Computed values

Within r²SCAN+D4, rhombohedral GeAs2Se4 (space group R-3m) is found to have a density of 5.61 g/cm³ and an energy above competing phases of 84 meV/atom.
Within r2SCAN meta-GGA, a (011) slab of orthorhombic ReP3 (space group Pnma) is found to have a surface energy of 1.3 J/m2.
orthorhombic RbGe3As3 (space group Pnma) was studied in r²SCAN+rVV10, where its density equals 4.80 g/cm³, its energy above competing phases equals -10 meV/atom and its cohesive energy equals 3.43 eV/atom.
tetragonal Mg5SeS4 (space group I4/mmm) was studied in r2SCAN meta-GGA, where its density equals 3.00 g/cm³, its energy above competing phases equals 13 meV/atom and its cohesive energy equals 3.91 eV/atom.
orthorhombic Y12Co5Bi (space group Immm) was studied in r2SCAN meta-GGA (remark: the magnetic order is undecided), where its magnetic moment equals 0.0 μB/atom.
rhombohedral Ca8In16O31S (space group R3m) was studied in r²SCANh, where its computed band gap equals 3.1 eV.
Within r2SCAN meta-GGA, a (01-15) slab of rhombohedral SrHf3N4 (space group R-3m) is found to have a work function of 2.8 eV.
Within r2SCAN meta-GGA, tetragonal YPaO4 (space group I4_1/amd) is found to have a density of 8.26 g/cm³, an energy above competing phases of -156 meV/atom and a cohesive energy of 7.66 eV/atom.
Within r²SCAN+rVV10, monoclinic Ag2In2SiSe6 (space group Cc) is found to have a formation energy of -0.5 eV/atom.
Within r2SCAN meta-GGA, a (10-14) slab of α-NaFeO2-type SrHfN2 is found to have an ionization potential of 2.9 eV.
The (10-11) surface of Zr5Ga2C3 (space group R-3m) was studied in DFT (PBEsol), where its surface energy equals 2.1 J/m2.
trigonal CdIr2O6 (space group P-31m) was studied in r2SCAN meta-GGA, where its bulk modulus equals 127 GPa.
Within r²SCAN+rVV10, a (01-18) slab of rhombohedral HgCdTe2 (space group R3m) is found to have a surface energy of 0.3 J/m2.
tetragonal Cu4TiTe4 (space group I-42m) was studied in r²SCAN+rVV10, where its formation energy equals -0.3 eV/atom.
Within r2SCAN meta-GGA, orthorhombic La3Zn3Si2 (space group Cmcm) is found to have a formation energy of -0.6 eV/atom.
rhombohedral SrCu4As2 (space group R-3m) was studied in r2SCAN meta-GGA (remark: −1.04 eV and −0.84 eV on other faces), where its adsorption energy of H2O by r2SCAN equals -0.79 eV.
Within r²SCAN+rVV10, cubic Hf3InN (space group Pm-3m) is found to have a density of 12.62 g/cm³, an energy above competing phases of 165 meV/atom, a cohesive energy of 6.34 eV/atom and a states at Fermi level of 0.57 per eV per atom.
Within r2SCAN meta-GGA, the (110) surface of RaZrO3 (space group Pm-3m) is found to have a surface energy of 1.4 J/m2.
Within r²SCAN+rVV10, Pb15FeS48 (space group Cm) (remark: the magnetic order is undecided) is found to have a magnetic moment of 0.1 μB/atom.
Within r²SCAN+rVV10, monoclinic ZnMnIn4S8 (space group Cm) is found to have a density of 4.33 g/cm³, an energy above competing phases of 89 meV/atom and a cohesive energy of 3.66 eV/atom.
H_i in rhombohedral CuGe64 (space group R-3m) was studied in r2SCAN meta-GGA, where its binding energy of one added H atom equals -0.66 eV, its volume that one added H atom takes up equals -3.0 Å³ and its change of the cell's net moment with one H atom added equals 0.00 μB.
Within r2SCAN meta-GGA, CdZn3Se4 (space group I-42m) is found to have a density of 5.38 g/cm³, an energy above competing phases of 8 meV/atom and a cohesive energy of 2.77 eV/atom.
Within r2SCAN meta-GGA, a (411) slab of cubic Sr4MnTi3O12 (space group Im-3m) is found to have a surface energy of 1.2 J/m2.
Within r2SCAN meta-GGA, Ni5Cu4 (space group I4/mmm) (remark: the magnetic order is undecided) is found to have a largest atomic moment of 0.57 μB, a magnetisation of 0.31 T, a size of the spin polarisation at Fermi level of 65 % and a lead of parallel spins over the best other order of 1 meV per magnetic atom.
monoclinic Zr6Mn7 (space group C2/m) was studied in r2SCAN meta-GGA, where its bulk modulus equals 80 GPa.
tetragonal Th3GeO8 (space group I-42m) was studied in r2SCAN meta-GGA, where its shear modulus equals 48 GPa and its Young's modulus equals 132 GPa.
orthorhombic NbNiSi (space group Pnma) was studied in r2SCAN meta-GGA, where its volume equals 13 Å³/atom.
Ag8Ga7RhO16 (space group R-3m) was studied in HSE06 hybrid DFT, where its density equals 7.32 g/cm³ and its energy above competing phases equals -5 meV/atom.
Within r²SCAN+rVV10, the (112) surface of TmNb2Al4 (space group I4/mmm) is found to have a surface energy of 2.0 J/m2.
monoclinic LiAsSe2 (space group Cc) was studied in r2SCAN meta-GGA, where its computed band gap equals 0.9 eV. When it is measured, the optical gap is 1.06 eV (at an unstated temperature).
Within rev-vdW-DF2, orthorhombic HfSnTe4 (space group Cmc2_1) is found to have a volume of 31 Å³/atom.
Within r2SCAN meta-GGA, ScRh3Si2 (space group Imma) is found to have a volume of 15 Å³/atom.